Simulation summary

compound & space group & system & method & remark & net magnetic moment [μB per atom] & observed \\
\hline
orthorhombic FeCo3Si2O8 & Imma & - & DFT-r2SCAN & - & 0.07 & - \\
tetragonal Sr2FeBiO6 & P4/mmm & - & LAK & - & 0.46 & - \\
tetragonal VMn7C2 & P4/mmm & - & DFT-PBEsol & doubtful & 0.03 & - \\
orthorhombic SrMnCO2 & Pmmm & +2% [100] uniaxial strain & DFT-PBE & - & 0.00 & - \\
IrCo & R-3m & +1% biaxial strain in the (0001) plane & LAK & - & 0.00 & - \\
cubic double perovskite Ba2CdOsO6 & - & - & DFT-r2SCAN & - & 0.20 & - \\
monoclinic FePtPdNi & P2/m & +4.5% [100] uniaxial strain & DFT-PBE & - & 1.14 & - \\
IrNi2Cu & Pmmm & - & DFT-PBE & doubtful & 0.13 & - \\
full-Heusler Co2MnGa & - & P = 8 GPa & DFT-PBEsol & - & 1.01 & Co2MnGa (L21 full Heusler (Cu2MnAl type), Fm-3m) at ambient pressure: saturation moment per atom 1.012 μB (magnetometry) \\
monoclinic GdGa3O6 & Cm & +3.6% (001) biaxial strain & DFT-PBE & - & 0.70 & - \\
K2NiF4-type La2CoO4 & - & uniaxial ε_[100] = +2%, ε⊥ = 0 & DFT-PBE & doubtful & 0.31 & - \\
tetragonal SrPbRu2O6 & P4/mmm & - & DFT-PBE & - & 0.37 & - \\
MnFe2Ni3 & P4/mmm & - & DFT-PBEsol & - & 1.14 & - \\
R-phase bismuth ferrite & - & - & TPSS & - & 0.00 & BiFeO3 (perovskite): saturation moment per atom 0.01 μB (in a saturating field, 5 K, weak ferromagnetism of canted antiferromagnet, epitaxial film, SQUID magnetometry) \\
monoclinic MnFe2CoNi2 & P2/m & +1.6% [010] uniaxial strain & DFT-PBE & - & 1.96 & - \\
orthorhombic RbLiMnF6 & Imma & - & PBE+U & - & 0.33 & - \\
monoclinic manganese thiochromite (MnCr2S4) & C2/m & - & DFT-PBEsol & - & 0.15 & MnCr2S4 (spinel, Fd-3m): saturation moment per atom 0.181 μB (4.2 K, at 10 kOe) \\
monoclinic Fe3Ni2 & C2/m & -2.25% [001] uniaxial strain & DFT-PBE & - & 1.79 & unstrained Fe0.6Ni0.4 (alloy, Fm-3m): saturation moment per atom 1.78 μB (magnetisation) \\
hexagonal cesium manganese iodide (CsMnI3) & P6_3/mmc & [1-100], [0001] shear strain component = +1.2% & DFT (LDA) & - & 0.00 & - \\
Mn2Co2N & Cmmm & +1% uniaxial strain along [100] & DFT-PBE & - & 1.40 & - \\
NaCrO2 & C2/m & -1.5% biaxial strain in the (001) plane & PBE+U & - & 0.00 & - \\
beta-cesium chromium trichloride & - & - & DFT-r2SCAN & not the ground state & 0.80 & - \\
tetragonal Ti2CoCu & P4/mmm & (100)-plane biaxial strain: +1%, cell clamped out of plane & DFT-PBEsol & doubtful & 0.08 & - \\
monoclinic Pd3Co3Si2Ge & Pm & - & DFT (LDA) & - & 0.16 & - \\
MnFeB2 & P21/m & +0.5% biaxial strain in the (001) plane & DFT-PBE & - & 0.80 & unstrained MnFeB2 (alloy, Pnma): saturation moment per atom 0.6816 μB (magnetometry) \\
rhombohedral Mo3Fe3Ga2 & R-3m & - & DFT-PBEsol & - & 0.33 & - \\
rhombohedral ScBi2FeO6 & R3 & -0.5% (0001) biaxial strain & DFT-PBEsol & - & 0.50 & - \\
fcc nickel & - & - & DFT-PBE & - & 0.62 & saturation moment per atom 0.61 μB (fcc, 0 K) \\
monoclinic CsVS2O6 & Cc & - & DFT-r2SCAN & - & 0.20 & - \\
monoclinic Li4Cr5Sn3O16 & Cm & - & PBE+U & - & 0.50 & - \\
VSn2S6 & P-3m1 & -1.5% uniaxial strain along [0001] & DFT-HSE06 & - & 0.11 & - \\
RuIr2Co3 & P3m1 & - & DFT (LDA) & - & 0.76 & - \\